Formula, Space group, System, experimental value, Functional, Remark, Result
monoclinic TaNbMo2Ir4Si4, "Pm, no. 6", -1.6% biaxial strain parallel to (001), -, DFT (PBEsol), -, lattice constant a 6.204 Å; lattice constant b 3.737 Å; lattice constant c 7.270 Å; density 13.27 g/cm³; mean distance to the nearest neighbour 2.440 Å; shortest distance from Nb to its first shell of neighbours 2.623 Å
Y2Sc3InN6, Cm, -, -, rev-vdW-DF2, doubtful: it includes the strain energy of another functional's geometry, formation energy -1.64 eV/atom
trigonal AgLiCu2Te2, "P-3m1, no. 164", using the NaLiCu2Te2 cell parameters, -, DFT (PBE), -, mean distance to the nearest neighbour 2.765 Å; mean distance from the Ag site to its 6 nearest neighbours 3.204 Å
In3AlP2Sb2, R3m, -0.5% uniaxial strain along [11-20], -, DFT (PBEsol), -, mean transverse strain 0.179 %
hcp Ag, "P6_3/mmc, no. 194", "+1.5% equibiaxial strain in (0001), other strain components zero", -, EAM (force field), without LO-TO splitting, highest zone-center phonon 162 cm-1
BiAsTa2O4S4, -, sheet, -, WC, -, calculated smallest direct gap 2.208 eV
tetragonal Ba2SrSn3O9, "P4/mmm, no. 123", -3% biaxial strain parallel to (001), -, DFT (PBEsol), -, volume 13.3 Å³/atom
GeS, -, "sheet, uniaxial Δa/a0 = +1.5%, with a the shortest lattice vector", -, PBE+D3, -, electron affinity 3.31 eV
trigonal PbTi2SiO8, "P3m1, no. 156", under 1 GPa pressure, -, PET-OMAD-S (machine-learned potential), -, volume 24.0 Å³/atom
hexagonal AuAgCu2In2, "P-6m2, no. 187", -, -, PET-OMat-S (machine-learned potential), -, formation energy 0.07 eV/atom
Fe3Co2Pt, P-3m1, -, -, DFT-LDA, -, magnetic moment 1.86 μB/atom
tetragonal BaSnZr2O6, "P4/mmm, no. 123", -, -, DFT (PBEsol), -, density 6.158 g/cm³; mean distance to the nearest neighbour 2.253 Å; lattice constant a 5.883 Å; lattice constant c 4.164 Å; mean distance from the Sn site to its 12 nearest neighbours 2.943 Å
tetragonal Hf2MnCo, "P4/mmm, no. 123", "P4/mmm ordered phase, 67% dissimilar pairs", -, DFT (PBEsol), -, lattice constant a 3.087 Å; lattice constant c 6.274 Å; density 13.08 g/cm³; mean distance to the nearest neighbour 2.688 Å
wurtzite BP, -, -1% biaxial strain parallel to (0001), -, SCAN, -, "hole mass (harmonic mean over directions) 0.358 m_e; energy relative to the unstrained cell 3.772 meV/atom; mean in-plane stress, positive in tension -5.218 GPa"
tetragonal Cs2Rb2Cl3Br, "P4mm, no. 99", -, -, DFT (PBE), -, elastic constant C33 33.95 GPa; elastic constant C44 3.64 GPa
BN, P-6m2, +3% biaxial strain in the (0001) plane, unstrained BN (P-6m2): optical gap = 6.04 eV (deep-UV cryogenic micro-photoluminescence of the exciton), HSE06@PBE, -, calculated band gap 5.47 eV
orthorhombic Mn2NiGaAl4, "Pmmm, no. 47", -, -, DFT (PBE), -, volume 13.7 Å³/atom
orthorhombic PdNi2, "Immm, no. 71", ↑↓↑↓ spin stacking of (110) planes, -, DFT (PBEsol), doubtful: it includes the strain energy of another functional's geometry, energy relative to the ferromagnetic start 66.73 meV per Ni atom
orthorhombic LiBiVO4, "Imma, no. 74", -, -, PBE+U, -, lattice constant a 6.141 Å; lattice constant b 7.075 Å; lattice constant c 9.099 Å
orthorhombic Sr2PtO2S2, "Imm2, no. 44", -1% strain applied along the [001] axis, -, DFT (PBE), -, lattice constant a 4.137 Å; lattice constant b 4.609 Å; lattice constant c 14.02 Å; density 5.796 g/cm³; mean distance to the nearest neighbour 2.276 Å; shortest distance from O to its first shell of neighbours 2.035 Å
tetragonal Ti2HF, "P-4m2, no. 115", -, -, MACE-MPA-0 (machine-learned potential), doubtful: it relaxed to a cell whose proportions differ from the given one's by over 8%, shear modulus (Hill average) 36.55 GPa; Young's modulus (Hill average) 100.3 GPa; elastic constant C11 178.5 GPa; elastic constant C12 65.94 GPa; elastic constant C13 142.4 GPa; elastic constant C33 239.2 GPa
Cs2PdI2F4, C2/m, "+2.4% biaxial strain in the (010) plane, other dimensions held", -, HSE06@PBE, -, calculated smallest direct gap 1.539 eV
monoclinic Li4MgGeO4, "C2/m, no. 12", under 7.5 GPa pressure, -, LAK, -, calculated band gap 1.36 eV
rhombohedral Bi2Te3, "R-3m, no. 166", -2% biaxial strain parallel to (0001), "unstrained Bi2Te3 (tetradymite, R-3m): electron mass = 0.58 m_e (density-of-states)", PBE+D3(BJ), -, electron effective mass 0.09 m_e
orthorhombic Al4PAs2Sb, "Pmm2, no. 25", +1% biaxial strain parallel to (001), -, DFT (PBEsol), -, electron effective mass 0.27 m_e
monoclinic PbGa2O4, "Cc, no. 9", -, -, HSE06@PBE, -, calculated band gap 4.73 eV
CsTlI3, Pm-3m, -, -, revPBE, -, calculated band gap 0.00 eV
monoclinic HfTaSe4, "P2/m, no. 10", -2.4% biaxial strain parallel to (100), -, PBE+D3(BJ), -, lattice constant a 6.152 Å; lattice constant b 3.477 Å; lattice constant c 6.046 Å; density 8.670 g/cm³; mean distance to the nearest neighbour 2.600 Å; shortest distance from Se to its first shell of neighbours 2.592 Å
beta-cristobalite SiO2, "I-42d, no. 122", -, SiO2 (P3221): volume = 12.57 Å³/atom (diffraction), DFT (PBE), -, volume 15.6 Å³/atom
tetragonal Sr2NdNi3O8, "P4/mmm, no. 123", -, -, DFT (r2SCAN), 4f levels left out, "calculated gap between filled and empty bands at the mesh's k-points, which can be wider than the band gap (0 if under 0.1 eV) 0.00 eV"
tetragonal In2AlSbAs2, "I-4m2, no. 119", -, -, DFT (PBE), -, volume 29.5 Å³/atom
orthorhombic SiC3, "Pmm2, no. 25", under 2 GPa pressure, -, PBE+D3(BJ), -, volume 11.1 Å³/atom